AlCo₂Ta (Fm3̄m), +1% biaxial (001) strain at constant perpendicular cell length | r2SCAN meta-GGA | computed energy band gap 0.00 eV
AgNCO (Cmcm) | vdW-DF-cx | computed energy band gap 1.84 eV [experimental value: optical gap 4.0 eV (optical)]
N-Nb₂O₅ | M08-SO | computed energy band gap 6.29 eV [experimental value: Nb2O5 (phase not stated): band gap 3.4 eV (approximate)]
ordered Sr₂Zn₀.₅Cd₀.₅Ge₂OS₆ (P4̄) | r2SCAN+rVV10 | computed energy band gap 2.94 eV
BP (P4₂/mnm) | GFN1-xTB (tight binding) | computed energy band gap 2.30 eV [experimental value: BP (F-43m): band gap 2.0 eV (298 K)]
GaCdAsSe (R3m), cell parameters taken from CdGaSbSe | HSE06 hybrid DFT | computed energy band gap 0.29 eV
Ag₃LiNaKP₂ (R3m) | vdW-DF-cx | computed energy band gap 0.45 eV
C4H3BrN2 (P21/c), at 3 GPa | HSE06+D3(BJ) | computed energy band gap 4.29 eV
PdCuSb4 (P4/mmm) | HSE06 hybrid DFT | computed energy band gap 0.00 eV
CuPd₂CaSrGe₃ (P1), uniaxially strained by -1% along [001] | HSE06 hybrid DFT | computed energy band gap 0.00 eV
Ga₇PAs₆ (R3m), cell parameters taken from Al₇PAs₆ | r2SCAN meta-GGA | computed energy band gap 1.02 eV
CdBAsO₅ (P3₁21), cell parameters taken from CaBAsO₅ | HSE06 hybrid DFT | computed energy band gap 3.15 eV
Hg₂Pb₃S₅ (I4/mmm) | HSE06 hybrid DFT | computed energy band gap 0.67 eV
Co₆Ru (C2/m), under biaxial strain of +1% in the (100) plane | r2SCAN meta-GGA | computed energy band gap 0.00 eV
C3H6MoN2O6 (P21/m), at 3 GPa | HSE06 hybrid DFT | computed energy band gap 3.98 eV
MnCuSrGe₂ (F222), ordered, space group F222 | HSE06 hybrid DFT (remark: not the ground state) | computed energy band gap 0.00 eV
ScHf2N3 (P-3m1) | GGA-PBEsol | computed energy band gap 0.00 eV
TaLaBa₂O₆ (R3̄), uniaxially strained by +1.5% along [11̄00] | HSE06 hybrid DFT (remark: doubtful: the cells may differ in a second way, such as a distortion that only some of them made, so their differences needn't come from the stated change) | computed energy band gap 5.07 eV
InTe (Fm-3m), -1.2% uniaxial strain along [111] | r2SCAN-L | computed energy band gap 0.00 eV [experimental value: unstrained InTe (tetragonal TlSe-type, I4/mcm): band gap 0.4 eV (77 K, scanning tunnelling spectroscopy)]
WOs2Ga (P4/mmm) | HSE06 hybrid DFT | computed energy band gap 0.00 eV
Fe₇Nb₆ (R3̄m), under 8 GPa pressure | HSE06 hybrid DFT | computed energy band gap 0.00 eV
BaSb₃ (P2₁/c), under 8 GPa pressure | HSE06 hybrid DFT | computed energy band gap 0.00 eV
NpAsTe (P4/nmm) | OFR2 | computed energy band gap 0.00 eV
fluorite AmO₂ | r2SCAN meta-GGA (remark: doubtful) | computed energy band gap 0.00 eV